Calculated properties

intermetallic Ca₂Pd₂In [C2/c] by DFT (LDA) => atomic volume 21 Å³ per atom
majindeite (Mo₃Mg₂O₈), point defect P(O) (next to 1 Mg and 3 Mo), 1 in 16 by DFT (r2SCAN) (remark: doubtful: it includes the strain energy of another functional's geometry) => substitutional energy 5.1 eV
PbBrI [P3m1], nanosheet, 1 layer by PET-OMat-S (machine-learned potential) (remark: doubtful: it includes the strain energy of another functional's geometry) => ΔEf -0.9 eV per atom
CaBi2 [Cmcm] by DFT (PBEsol) => atomic volume 30 Å³ per atom [experimental value: volume = 30.82 Å³/atom (diffraction)]